Q: What does r2SCAN+D3(BJ) give for BeBrCl (space group Ima2, No. 46)?
A: The mean distance from Br to its 2 nearest neighbours is 2.190 Å.

Q: What does r2SCAN meta-GGA give for Se-site As in Sn3PtS7Se (space group R3m, No. 160) (1 in 4)?
A: The lattice constant a is 7.469 Å, the lattice constant c is 17.58 Å, the mean distance from the doped site to its 3 nearest neighbours is 2.676 Å and the change in volume per atom is 0.512 %.

Q: What does r2SCAN+rVV10 give for a neutral O vacancy (site 4 of 6) in MgZn2O3 (space group Cm, No. 8) (36-atom cell, from the pure elements)?
A: The formation energy is 4.25 eV.

Q: What does DFT (PBEsol) give for Cu4OSe (space group P-43m, No. 215)?
A: The volume is 16.9 Å³ per atom.

Q: What does HSE06 hybrid DFT give for the (010) facet of In2AlAs2Sb (space group Imm2, No. 44) (4.3 Å film)?
A: The calculated band gap is 1.68 eV.

Task: estimate the vdW-DF-cx result for the (110) facet of lithium aluminum tetrafluoride (LiAlF4) (space group P-43m, No. 215) (11.7 Å film).
Answer: ionization potential 9.52 eV

Q: What does DFT (PBEsol) give for a neutral As-on-P antisite defect in ordered InP0.5As0.25Sb0.25 (space group Pmm2, No. 25) (32-atom cell, from the pure elements)?
A: The formation energy is -0.03 eV.

Task: estimate the WC result for β-CaB2H8 (space group P42/m, No. 84).
Answer: calculated widest gap near the Fermi level 4.950 eV and calculated gap between filled and empty levels 4.950 eV

Q: What does PBE+D3(BJ) give for α-CsPbI3 (space group Pm-3m)?
A: The volume is 50.0 Å³ per atom.
Experimentally, CsPbI3 (Pnma) has a volume of 44.39 Å³/atom (293 K, diffraction).

Task: estimate the DFT (PBEsol) result for the (101) facet of Cu2TlSe2 (space group I4/mmm, No. 139) (11.0 Å film).
Answer: work function 5.22 eV

Q: What does DFT-LDA give for the (110) surface of HfW (space group Pm-3m) (11.6 Å film)?
A: The work function is 4.55 eV.

Task: estimate the r2SCAN+D4 result for a neutral Mg-on-Si antisite in MgAl2SiO6 (space group P-3m1) (40-atom cell, from the pure elements) (remark: doubtful: it includes the strain energy of another functional's geometry).
Answer: formation energy 2.34 eV

Task: estimate the DFT (PBE) result for HgLiTe (space group Pnma).
Answer: volume 24.2 Å³ per atom

Task: estimate the DFT (PBE) result for Al-site Zn in AlHfN2F (space group P-6m2, No. 187) (16.7% Zn).
Answer: lattice constant a 3.354 Å, lattice constant c 6.129 Å, mean distance from the doped site to its 5 nearest neighbours 2.117 Å and change in volume per atom 1.299 %

Task: estimate the DFT (PBEsol) result for a neutral Cd vacancy in wurtzite cadmium(II) selenide (36-atom cell) (remark: doubtful).
Answer: net spin moment of the cell 0.486 μB and largest spin moment on one atom 0.054 μB

Task: estimate the DFT (PBEsol) result for the (10-11) facet of lithium zirconium nitride (Li2ZrN2) (space group P-3m1, No. 164) (7.5 Å film).
Answer: surface energy 2.14 J/m²